With HSE, we obtain for RbPbBi (P63mc) an atomic volume of 43.0 Å^3/atom. With r²SCAN, we obtain for Sc8Au6CdIn (No. 12) an atomic volume of 20.1 Å^3/atom. Calculations on Li4SiGeS6 (No. 8) ((001)-plane biaxial strain: +3%) with HSE yield an atomic volume of 20.5 Å^3/atom. Calculations on In3Bi3Te5Se (No. 8) with PET-OMAD-S (machine-learned potential) yield an atomic volume of 31.9 Å^3/atom. Calculations on Cu4ZnCdGe2S2Se6 (No. 8) (under 4.5 GPa) with CHGNet 0.3.0 (machine-learned potential) yield an atomic volume of 20.8 Å^3/atom. Calculations on Hg2MgSTe2 (I-4m2) (-1% biaxial strain in the (110) plane) with PET-OMat-S (machine-learned potential) yield an atomic volume of 32.4 Å^3/atom. Calculations on LaCoIr (No. 74) (under 10 GPa) with r²SCAN yield an atomic volume of 16.5 Å^3/atom. Calculations on Ti2TaGe3 (No. 65) with PET-MAD-S 1.6 (machine-learned potential) yield an atomic volume of 16.2 Å^3/atom. Calculations on CuTi4Al5 (P4/mmm) with PET-MAD-S 1.6 (machine-learned potential) yield an atomic volume of 15.4 Å^3/atom. With r²SCAN, we obtain for InGa2B2P5 (No. 160) an atomic volume of 17.7 Å^3/atom. Calculations on As4SeS2 (No. 166) with r2SCAN+rVV10 yield an atomic volume of 21.7 Å^3/atom. With GGA-PBEsol, we obtain for ordered InTe0.25S0.75 (No. 4) (remark: doubtful: it relaxed to a cell whose proportions differ from the given one's by over 8%) an atomic volume of 25.2 Å^3/atom. Calculations on chalcopyrite CuBSe2 ((100)-plane biaxial strain: +0.5%) with r²SCAN yield an atomic volume of 17.0 Å^3/atom. Calculations on TaV5Nb (No. 2) (under 20 GPa) with PET-OMat-S (machine-learned potential) yield an atomic volume of 13.5 Å^3/atom. With DFT-LDA, we obtain for tungsten disilicide (No. 62) ((001)-plane biaxial strain: +0.8%) an atomic volume of 14.1 Å^3/atom. Experiment gives unstrained WSi2 (I4/mmm) a volume of 13.48 Å³/atom (diffraction). Calculations on C3H9ClGe (No. 11) (under 4 GPa) with HSE06+D3 yield an atomic volume of 8.9 Å^3/atom. With r²SCAN, we obtain for MgMnTeO6 (No. 149) (under 6 GPa) (remark: not the ground state) an atomic volume of 10.3 Å^3/atom. Calculations on C12H16CdN2O8 (No. 12) with HSE06+D3(BJ) yield an atomic volume of 9.6 Å^3/atom. Measurements on it find a volume of 9.86 Å³/atom (293 K, diffraction). Calculations on Hf2AgAs4 (P-4m2) with r²SCAN yield an atomic volume of 19.6 Å^3/atom. With r²SCAN, we obtain for Ga4In4P5As3 (Pmm2) an atomic volume of 23.8 Å^3/atom. With r2SCAN+D3(BJ), we obtain for Sr2SeI2 (P-3m1) an atomic volume of 38.9 Å^3/atom. With HSE, we obtain for Ta2Ir5RuGe4 (No. 139) ((001)-plane biaxial strain: +1.6%) an atomic volume of 14.7 Å^3/atom. With N12, we obtain for CdFeRh4Al2 (P4/mmm) an atomic volume of 14.0 Å^3/atom. With r2SCAN+D3(BJ), we obtain for In6TeSe2S3 (No. 156) (uniaxial strain ε = -2% along [11-20]) an atomic volume of 28.6 Å^3/atom. With MS-PBEl, we obtain for Ti2Rh (I4/mmm) (+1.5% uniaxial strain along [001]) an atomic volume of 15.4 Å^3/atom. Calculations on DyInSe2 (No. 166) with r²SCAN yield an atomic volume of 28.3 Å^3/atom. With vdW-DF-cx, we obtain for černýite (copper cadmium tin sulfide) (uniaxial strain ε = -1% along [100]) an atomic volume of 21.4 Å^3/atom. With r²SCAN, we obtain for Ba2SnTe3 (C2/c) an atomic volume of 41.1 Å^3/atom. With GGA-PBEsol, we obtain for MgCu2GeTe4 (No. 38) an atomic volume of 28.1 Å^3/atom. With GGA-PBEsol, we obtain for FeCoMn (No. 62) (uniaxial strain ε = +1% along [010]) an atomic volume of 10.0 Å^3/atom. With GGA-PBEsol, we obtain for Ga2In2B2AsSb5 (No. 25) an atomic volume of 25.4 Å^3/atom. With Stillinger-Weber (force field), we obtain for Hg2Cd4S3Se3 (No. 156) (under 2 GPa) an atomic volume of 25.5 Å^3/atom.